Compound & Space group & Case & measured & Method & Calculated E$_{gap}$ [eV] \\
\hline
ZrTiN2 & P-6m2 & (11-20) surface, 7.6 Å film & - & DFT-LDA & 0.00 \\
Ba$_{2}$F$_{2}$BrI & P4mm, no. 99 & - & - & HSEsol & 5.24 \\
PbAl$_{2}$ & P$\bar{3}$m1, no. 164 & - & - & GGA-PBE & 0.00 \\
t-hafnium oxide & - & - & HfO2 (monoclinic, P21/c): band gap = 5.8 eV & HSE06@PBE & 6.48 \\
Al$_{2}$GaPAs$_{2}$ & Imm2, no. 44 & - & - & HSE06@PBE & 2.12 \\
AgBi$_{2}$S$_{3}$Br & P2$_{1}$/m, no. 11 & (010) surface, 8.0 Å thick film & - & GGA-PBEsol & 0.83 \\
TeO2 & - & (001) film, about 9 Å thick, with Se for the outermost Te & - & GLLB-SC & 4.07 \\
ordered In$_{0.5}$Al$_{0.5}$N & - & thin film exposing the (11$\bar{2}$0) face, slab thickness of about 8 Å, indexed in the ordered cell, In atoms nearest the surface replaced with Y & - & r²SCAN & 1.84 \\
rubidium aluminate (RbAlO$_{2}$) & Pna2$_{1}$, no. 33 & (010) surface, 4.0 Å thick film & - & PBE+D3(BJ) & 2.29 \\
MoSeTe & Cm, no. 8 & isolated sheet, 1L nanosheet & - & HSE06@PBE & 1.85 \\
ordered NiGe$_{0.5}$Si$_{0.5}$ & Pmm2, no. 25 & (110) surface, 11.4 Å thick film & - & PW91 & 0.00 \\
SnSiO4 & Cmmm & - & - & HSE06@PBE & 3.66 \\
wurtzite cadmium sulfide & - & - & band gap = 2.4 eV (bulk) & HSEsol & 2.12 \\
CuGaOS & P3m1, no. 156 & (11$\bar{2}$0) surface, 3.5 Å thick film & - & revPBE & 1.60 \\
ordered SnS$_{1.25}$Te$_{0.5}$Se$_{0.25}$ & Cm, no. 8 & - & - & HSE & 0.00 \\
PbS & - & sheet & - & HSE06@PBE & 2.27 \\
ordered Sr$_{0.5}$Ca$_{0.5}$CuSb & P$\bar{3}$m1, no. 164 & (11$\bar{2}$0) surface, 4.5 Å thick film & - & GGA-PBEsol & 1.08 \\
gallium(II) sulfide (GaS) & R$\bar{3}$m, no. 166 & isolated sheet, 1L nanosheet & GaS (3-layer polytype, R-3m): band gap = 2.55 eV (film, room-temperature photoluminescence) & PBEsol+D3(BJ) & 2.34 \\
ordered Ge$_{0.5}$Si$_{0.5}$O$_{2}$ & P2$_{1}$/c, no. 14 & (001) surface, 4.7 Å thick film & - & GGA-PBE & 4.13 \\
RhCuF$_{8}$ & Imm2, no. 44 & (100) surface, 9.3 Å thick film & - & DFT-LDA & 0.00 \\
Sc$_{4}$AlInN$_{6}$ & C2/m, no. 12 & - & - & r²SCAN & 1.35 \\
wurtzite zinc selenide & P6$_{3}$mc, no. 186 & (10$\bar{1}$0) surface, 3.4 Å thick film & bulk ZnSe (wurtzite, P63mc): band gap = 2.83 eV & GGA-PBE & 2.31 \\
ordered Sb$_{2}$Se$_{1.5}$Te$_{0.5}$S & Cm, no. 8 & - & - & HSE & 0.40 \\
ordered InP$_{0.5}$As$_{0.5}$ & R3m, no. 160 & (11$\bar{2}$0) surface, 4.3 Å thick film & - & HSE & 2.36 \\